According to r2SCAN+rVV10, Sc2GeSe (R-3m) has a volume of 20.7 Å³/atom.

At the r²SCAN level, AgPbSbS3 (P2_1/c) shows a volume of 24.7 Å³/atom. Experiment gives it a volume of 23.82 Å³/atom (diffraction).

According to rev-vdW-DF2, Ba3Cu3Si2 (Cmcm) has a volume of 26.4 Å³/atom.

According to r2SCAN+rVV10, ErSeI (Pmmn) has a volume of 34.1 Å³/atom.

According to GGA-PBEsol, CuCd2InS4 (I-42m) has a volume of 22.6 Å³/atom.

According to r²SCAN, anti-CdI2-type disilver monofluoride has a volume of 14.8 Å³/atom. Experimentally, it has a volume of 14.56 Å³/atom (diffraction).

According to r²SCAN, Ni5Pt3 (P4/mmm) has a volume of 12.5 Å³/atom.

According to r²SCAN, Sc3AgS (Pnma) has a volume of 20.5 Å³/atom.

According to r²SCAN, Ba6Rh2Au (P-31m) has a volume of 43.5 Å³/atom.

According to r²SCAN, LaNi2Si (R-3m) has a volume of 17.4 Å³/atom. Measurements on LaNi2Si (R-3m) find a volume of 17.63 Å³/atom (293 K, diffraction).

At the GGA-PBEsol level, ZrMo7 (P4/mmm) shows a volume of 15.8 Å³/atom.

According to r2SCAN+U, Sr2FeAlO6 (P4/mmm) has a volume of 11.1 Å³/atom.